Computed values

According to r2SCAN, the Co<sub>4</sub>Ti<sub>3</sub>Mg (0001) surface (space group #166) has a surface formation energy of 2.12 J/m². According to r2SCAN, the Nb<sub>5</sub>ZrC<sub>4</sub> (11-1) surface (space group #12) has an electron work function of 3.35 eV. At the r2SCAN level, Cu<sub>2</sub>LuO<sub>4</sub> (space group #88) shows a theoretical smallest direct gap of 0.43 eV. At the r2SCAN level, the MnN (331) surface (space group #216) shows a surface formation energy of 1.32 J/m². According to HSEsol, Sn<sub>2</sub>Cd<sub>2</sub>Sb<sub>3</sub>P (space group #5) has a volume of 31.2 A^3/atom. According to r2SCAN, BiGdTe<sub>3</sub> (space group #160) has a theoretical bandgap energy of 1.30 eV. Experimentally, Ti2Sr3O7 (I4/mmm) has an electronic permittivity of 4.7 (powder, infrared reflectivity fit). At the HSE06, on the structure from r²SCAN level, Ruddlesden–Popper Ti<sub>2</sub>Sr<sub>3</sub>O<sub>7</sub> (space group #139) shows an ε<sub>∞</sub> (HSE06) of 4.51. According to r2SCAN, the In<sub>2</sub>Ba<sub>3</sub>O<sub>6</sub> (001) surface (space group #139) has a valence band maximum below the vacuum level of 4.40 eV. Experimentally, VLuO4 (I41/amd) has a band gap of 3.87 eV (luminescence excitation spectra). At the HSE06 level, scheelite VLuO<sub>4</sub> shows a theoretical bandgap energy of 4.18 eV. At the HSE06 level, ZnCN2 (space group I-42d) shows a theoretical smallest direct gap of 5.34 eV. At the PBEsol level, the (105) surface of SrRh2P2 (space group I4/mmm) shows a surface formation energy of 0.91 J/m². According to r²SCAN+rVV10, AgBC<sub>4</sub>N<sub>4</sub> (space group #215) has a bulk modulus of 40 GPa.